DFT results

| Compound | Symmetry | Case | Method | Result | expt. |
|---|---|---|---|---|---|
| HInO₂ | Pnnm | lattice fixed to that of HGaO₂ | r2SCAN meta-GGA | computed direct band gap 4.221 eV | HInO2 (Pmn21): optical gap 3.7 eV (at an unstated temperature, by diffuse reflectance, on a powder) |
| cotunnite (PbCl₂) | - | uniaxial strain ∥ [100]: -0.8% | DFT (PBEsol) | lowest zone-center optical phonon frequency (negative if imaginary) 24.32 cm^-1; average high-frequency dielectric constant 5.213; n_avg (long-wavelength limit, mean over directions) 2.283 | unstrained PbCl2 (Pnma): electronic permittivity 4.5 (square of refractive index); unstrained PbCl2 (cotunnite, Pnma): refractive index 2.2 (at 589 nm) |